Within DFT (PBE), L10 MnPt (+3% biaxial strain parallel to (001)) is found to have a calculated band gap of 0.00 eV. In the lab, unstrained MnPt (P4/mmm) shows a band gap of 0 eV (metallic, no gap).

SnGeSi4 (space group Imm2) (+1.5% biaxial strain in the (001) plane) was studied in GW (G₀W₀@PBEsol), where its calculated band gap equals 0.54 eV.